First-principles data

According to r2SCAN, Y4P3Bi (Pm-3m) (at 0.5 GPa) has a lattice parameter a of 5.845 Å, a mass per unit volume of 5.467 g/cm^3, a mean nearest-neighbour distance of 2.923 Å, a minimum first-shell distance around Bi of 2.923 Å, a longest Bi bond length in the first coordination shell of 2.923 Å and a (V − V0)/V0 of -0.652 %.

According to r2SCAN, rhombohedral CuLaO₃ has a lattice parameter a of 5.493 Å, a c-axis lattice parameter of 13.17 Å, a mass per unit volume of 7.250 g/cm^3, a mean nearest-neighbour distance of 2.053 Å, a minimum first-shell distance around La of 2.472 Å and a longest La bond length in the first coordination shell of 2.722 Å. Measurements on it find a = 5.499, c = 13.217 Å (diffraction).

At the rVV10 level, C₂₃H₁₁F₅O₂S₂ (P-1, #2) shows a lattice parameter a of 8.141 Å, a b of 9.826 Å, a c-axis lattice parameter of 12.37 Å, a mass per unit volume of 1.756 g/cm^3 and a mean nearest-neighbour distance of 1.263 Å. Experiment gives it a = 8.326, b = 9.951, c = 12.787 Å (293 K, X-ray diffraction, on the paper's own axes).

According to PBEsol, Al₅Co₆W (Cmmm, #65) (no spin) has a lattice parameter a of 4.073 Å, a b of 12.19 Å, a c-axis lattice parameter of 5.631 Å, a mass per unit volume of 7.987 g/cm^3 and a mean nearest-neighbour distance of 2.462 Å.

According to HSE06, Cd₂PbSe₄Zn (Cm, #8) (+1.6% biaxial strain in the (010) plane) has a lattice parameter a of 15.74 Å, a b of 4.228 Å, a c-axis lattice parameter of 8.282 Å, a mass per unit volume of 5.690 g/cm^3, a mean nearest-neighbour distance of 2.606 Å and a minimum first-shell distance around Se of 2.480 Å.

According to r2SCAN, Al₂Cu₄GaInS₈ (Amm2, #38) (-2% uniaxial strain along [100]) has a lattice parameter a of 7.387 Å, a b of 7.532 Å, a c-axis lattice parameter of 10.87 Å, a mass per unit volume of 4.115 g/cm^3, a mean nearest-neighbour distance of 2.284 Å and a minimum first-shell distance around In of 2.454 Å.

According to r²SCAN+rVV10, NiTe₂ (R-3m, #166) has a lattice parameter a of 3.833 Å, a c-axis lattice parameter of 17.86 Å, a mass per unit volume of 6.882 g/cm^3, a mean nearest-neighbour distance of 2.567 Å and a shortest interatomic distance involving Ni of 2.567 Å. In the lab, NiTe2 (melonite, P-3m1) shows a density of 7.73 g/cm³ (natural mineral, composition may vary towards NiTe).

According to r²SCAN+D3(BJ), NbMo3Se7Te (P3m1) has a lattice parameter a of 3.371 Å, a c-axis lattice parameter of 26.05 Å, a mass per unit volume of 6.874 g/cm^3, a mean nearest-neighbour distance of 2.561 Å, a minimum first-shell distance around Te of 2.704 Å and a longest Te bond length in the first coordination shell of 2.704 Å.

According to r2SCAN, La₂O₃ (Pnma, #62) has a lattice parameter a of 6.297 Å, a b of 3.595 Å, a c-axis lattice parameter of 13.95 Å, a mass per unit volume of 6.853 g/cm^3, a mean nearest-neighbour distance of 2.417 Å and a minimum first-shell distance around O of 2.362 Å. When La2O3 (hexagonal, P-3m1) is measured, the density is 6.51 g/cm³ (X-ray).

According to r2SCAN, CaF₆Ti (Fm-3m, #225) has a lattice parameter a of 8.258 Å, a mass per unit volume of 2.382 g/cm^3 and a mean nearest-neighbour distance of 1.922 Å.

According to HSE06+D3, SeO2 (Pmc21) (+2% biaxial strain in the (010) plane) has a lattice parameter a of 5.172 Å, a b of 4.453 Å, a mass per unit volume of 4.021 g/cm^3, a mean nearest-neighbour distance of 1.676 Å, a minimum first-shell distance around O of 1.615 Å and a longest O bond length in the first coordination shell of 1.797 Å. Experiment gives unstrained SeO2 (selenolite, tetragonal, P42/mbc) a density of 4.161 g/cm³ (299 K, X-ray diffraction).

At the HSE06 level, F₄HLi₅ (R-3m, #166) (+4.5% biaxial strain in the (0001) plane) shows a lattice parameter a of 2.960 Å, a c-axis lattice parameter of 34.30 Å, a mass per unit volume of 2.137 g/cm^3, a mean nearest-neighbour distance of 2.054 Å, a minimum first-shell distance around Li of 2.050 Å and a longest Li bond length in the first coordination shell of 2.073 Å.

According to HSE06, Al₆InP₇ (R3m, #160) (+1% uniaxial strain along [11-20]) has a lattice parameter a of 3.910 Å, a c-axis lattice parameter of 67.01 Å, a mass per unit volume of 2.754 g/cm^3, a mean nearest-neighbour distance of 2.376 Å, a minimum first-shell distance around Al of 2.352 Å and a longest Al bond length in the first coordination shell of 2.394 Å.

According to r2SCAN, AgBi₄Cu₂ (R-3m, #166) (at 3 GPa) has a lattice parameter a of 4.500 Å, a c-axis lattice parameter of 28.32 Å, a mass per unit volume of 10.74 g/cm^3, a mean nearest-neighbour distance of 2.773 Å, a minimum first-shell distance around Bi of 2.792 Å and a longest Bi bond length in the first coordination shell of 3.448 Å.

According to r2SCAN, Cu4SiGeTe6 (Cm) (-1.6% biaxial strain in the (100) plane) has a lattice parameter a of 7.338 Å, a b of 12.38 Å, a c-axis lattice parameter of 7.170 Å, a mass per unit volume of 5.995 g/cm^3, a mean nearest-neighbour distance of 2.532 Å and a minimum first-shell distance around Ge of 2.584 Å.

According to r2SCAN, Mn₄NiTa₅ (P4/mmm, #123) has a lattice parameter a of 3.051 Å, a c-axis lattice parameter of 15.20 Å, a mass per unit volume of 13.88 g/cm^3 and a mean nearest-neighbour distance of 2.633 Å.